Computed values

Within r2SCAN meta-GGA, orthorhombic Al₂AsO₈Ta in No. 65 is found to have a volume of 10 Å³ per atom.
Within r2SCAN meta-GGA, In2Ga2N3As in Pmm2 (+2.4% biaxial strain in the (010) plane) is found to have a volume of 16 Å³ per atom.
Within SCAN+rVV10, orthorhombic Au₄BaPt in No. 65 is found to have a volume of 21 Å³ per atom.
rhombohedral CsErS₂ in No. 166 was studied in PET-OMat-S (machine-learned potential), where its volume equals 29 Å³ per atom.
Within PET-OMat-S (machine-learned potential), Si3Ge5 in Amm2 is found to have a volume of 22 Å³ per atom.
Within rMS-RPBEl, Ca2LaY in P4mm is found to have a volume of 40 Å³ per atom.
orthorhombic CdMgS₄Zn₂ in No. 38 was studied in DFT (PBEsol), where its volume equals 21 Å³ per atom.
When unstrained Ni2Si2Zr (I4/mmm) is measured, the volume is 13.61 Å³/atom (diffraction). tetragonal Ni₂Si₂Zr in No. 139 ([001] axis strained uniaxially by +0.75%) was studied in MS1, where its volume equals 14 Å³ per atom.
orthorhombic Ca₃SrTe₄ in No. 65 was studied in DFT (PBEsol), where its volume equals 32 Å³ per atom.
Cd3In3P3Se2S in Cm was studied in r2SCAN meta-GGA, where its volume equals 27 Å³ per atom.
Within HSE06 hybrid DFT, monoclinic AsBr₂SbSr₄ in No. 10 is found to have a volume of 35 Å³ per atom.
Within HSE06 hybrid DFT, monoclinic K₂PdS₃ in No. 12 is found to have a volume of 23 Å³ per atom.
Within HSE06 hybrid DFT, tetragonal IrNbNi₂Ta₂ in No. 107 is found to have a volume of 15 Å³ per atom.
Within MS-B86bl, hexagonal AlMo in No. 194 is found to have a volume of 15 Å³ per atom.
triclinic HfSTe₅TiZr in No. 1 was studied in HSE06+D3(BJ), where its volume equals 26 Å³ per atom.
Y4FeRuNi2 in I4/mmm (-2.25% biaxial strain in the (110) plane) was studied in r2SCAN meta-GGA, where its volume equals 18 Å³ per atom.
Within MS-B86bl, tetragonal AlCoPtTa in No. 99 is found to have a volume of 14 Å³ per atom.
Within EAM (force field), cubic Ni₄PtZr in No. 216 (under an applied pressure of 5 GPa) is found to have a volume of 12 Å³ per atom.
Within r2SCAN meta-GGA, tetragonal CsKLi₄Rb₂Te₄ in No. 107 is found to have a volume of 33 Å³ per atom.
Within EAM (force field), Mo3Ag in Immm (remark: doubtful: it relaxed to a cell whose proportions differ from the given one's by over 8%) is found to have a volume of 16 Å³ per atom.
trigonal PtSSnTe₃ in No. 156 ([11-20] axis strained uniaxially by -1%) was studied in rev-vdW-DF2, where its volume equals 27 Å³ per atom.
Experimentally, Ge (Fd-3m) has a volume of 22.63 Å³/atom (298 K, diffraction). 4H-germanium in No. 194 was studied in r2SCAN+D3(BJ), where its volume equals 23 Å³ per atom.
Within PET-OMat-S (machine-learned potential), rhombohedral BGa₃P₄ in No. 160 is found to have a volume of 18 Å³ per atom.
orthorhombic gallium orthotantalate in No. 65 ([010] axis strained uniaxially by +3%) was studied in DFT-LDA, where its volume equals 11 Å³ per atom.